| crystal | symmetry | case | experimental value | method | remark | electron affinity [eV] |
|---|---|---|---|---|---|---|
| scandium indium nitride ScInN2 | R-3m, #166 | (10-10) surface, 3.8 Å slab | - | DFT-PBE | - | 3.61 |
| corundum (alumina) | - | (0001) surface, 6.6 Å slab | Al2O3 (phase not stated): electron affinity = 1.35 eV | PBEsol+D3(BJ) | - | 2.02 |
| AlGaO3 | R3c | (11-20) surface, 7.3 Å film | - | PBEsol+D3(BJ) | - | 4.83 |
| SnSSe | Cm | sheet, 1 layer | - | r2SCAN+D3(BJ) | doubtful | 5.21 |
| WS2 (tungsten disulfide) | P6_3/mmc, #194 | nanosheet, 3 layers thick | WS2 (R3m): electron affinity = 3.62 eV (film, 1 layer, inverse photoemission with UPS) | DFT (LDA) | - | 4.31 |
| zircon-type lutetium orthovanadate(110) surface | I4_1/amd, #141 | 10.0 Å slab | - | DFT-r2SCAN | - | 4.87 |
| MoSeTe | R3m | sheet, 2 layers | - | DFT (LDA) | doubtful | 4.73 |
| cadmium arsenide CdAs | - | film, in (010) orientation,, thickness ~8 Å, P replacing the outermost As atoms | - | PBE+D4 | - | 3.93 |
| tungsten molybdenum sulfide WMoS4 | Pmma, #51 | nanosheet, 2 layers thick | - | rVV10 | - | 4.33 |
| InAlAsSb(11-20) surface | R3m, #160 | 8.8 Å slab | - | DFT-r2SCAN | - | 3.98 |
| HfSe2 | - | sheet | - | DFT (LDA) | - | 5.26 |
| Sn3Se2Te(11-20) surface | P-3m1, #164 | 8.7 Å slab | - | DFT-r2SCAN | - | 3.77 |
| indium gallium oxide InGaO3 | R-3, #148 | (0001) surface, 4.7 Å slab | - | PBE0@PBE | - | 3.27 |
| alpha-vanadium pentoxide(010) surface | - | 17.5 Å slab | V2O5 (Pmmn): electron affinity = 6.46 eV | revTPSS | - | 5.51 |
| α-tin monoxide | P4/nmm, #129 | nanosheet, 3 layers thick | SnO (P4/nmm): electron affinity = 3.8 eV (printed film about 4 nm thick, UPS) | DFT (LDA) | - | 4.05 |
| ZrSnS4 | P2/m | sheet, 2 layers | - | DFT-HSE06 | - | 6.24 |
| zinc-blende SiGe(110) surface | F-43m, #216 | slab thickness 3.9 Å, H-passivated | - | DFT (LDA) | - | 2.67 |
| hafnium zirconium platinum sulfide HfZrPtS6 | - | neutral antisite Hf on the Pt sublattice (HfPt) in a sheet, 36-atom host supercell | - | DFT-PBE | - | 5.17 |
| monoclinic Cu2GeS3 | Cc | (010) surface, 16.7 Å film | - | PW91 | - | 4.59 |
| PtS2 | P-3m1 | sheet, 2 layers | - | rVV10 | - | 4.89 |
| CsGeBr2Cl(010) surface | Cm, #8 | 4.0 Å slab | - | DFT-r2SCAN | - | 2.16 |
| BiSbSeTe2 | P2_1/m, #11 | nanosheet, 1L | - | PBE+D3(BJ) | - | 4.33 |
| Se2SiO6(010) surface | P2_1/c, #14 | 6.5 Å slab | - | DFT-HSE06 | - | 4.07 |
| SnSb2Te4 | R-3m | sheet, 2 layers | - | rev-vdW-DF2 | - | 4.51 |
| BiSbS3 | - | sheet | - | HSE06@PBE | doubtful | 4.31 |
| zinc-blende cadmium telluride(110) surface | F-43m, #216 | 6.9 Å slab | CdTe (F-43m): electron affinity = 4.28 eV | DFT-PBEsol | - | 3.75 |
| Mg2CdZnS4 | P3m1 | (11-20) surface, 10.1 Å film | - | RPBE | - | 3.19 |
| K2Au2GeSe4 | Fddd | (001) surface, 11.8 Å film | - | WC | - | 3.24 |
| InGaSe2 | P63mc | sheet, 2 layers | - | DFT (LDA) | doubtful | 4.73 |
| Zn3SSeTe | P3m1 | (11-20) surface, 8.2 Å film | - | DFT-PBE | - | 3.77 |
| TiSnSe | P3m1 | (11-20) surface, 6.7 Å film | - | DFT-r2SCAN | - | 4.37 |
| GeP | - | Si substituting for Ge (site 3 of 3) in a sheet, 1 in 18 | - | DFT-PBEsol | - | 4.05 |